First-principles data

We ran GGA-PBE on marcasite-type FeSe2 in Pnnm and found that its formation energy is -0.36 eV per atom. When it is measured, the formation enthalpy is -108.7 kJ/mol, or -0.3755 eV/atom (powder, 298.15 K, assessed thermochemical data).
When Co₅H in C222₁ is calculated with r²SCAN, the density is 8.92 g/cm³, the cohesive energy is 4.28 eV/atom and the states at Fermi level is 0.64 per eV per atom.